{"formula": "LiPd", "sg": "R-3m, rhombohedral", "xc": "SevenNet-l3i5 (machine-learned potential)", "average volume per atom [Å³/atom]": 14.2, "lab value": "LiPd (P-6m2): volume = 13.85 Å³/atom (diffraction)"}
{"formula": "MoSe4Ta", "sg": "P-6m2, hexagonal", "case": "biaxially strained by -2.25% in the (0001) plane, cell otherwise fixed", "xc": "vdW-DF-cx", "density of states within about 0.2 eV of the Fermi energy [states/eV per atom]": 0.444}